NaGaO₂ [R-3m] by HSE => volume 12.3 Å^3/atom; vs experimental value: NaGaO2 (Pna21): volume = 13.12 Å³/atom (diffraction)
Pb₂Ge₃C [Cm], on the lattice of Sn2Ge3C by r²SCAN => electronic DOS in a window of about ±0.2 eV centered on the Fermi energy 0.089 states/eV per atom
HfSe₂ [R-3m], +1.5% biaxial strain in the (0001) plane by HSE06+D3 => a 3.793 angstrom, c-axis length 19.34 angstrom, ρ 6.956 g/cm³, average nearest-neighbor distance ⟨dNN⟩ 2.672 angstrom, distance from selenium to the closest atom in its first coordination shell 2.672 angstrom, maximum distance from Se to its first-shell neighbors 2.672 angstrom; vs experimental value: unstrained HfSe2 (P-3m1): density = 7.46 g/cm³
α-Co [P6₃/mmc], +3% shear strain between [1-100] and [0001] by EAM (force field) (remark: without LO-TO splitting) => top zone-centre optical mode 322 cm⁻¹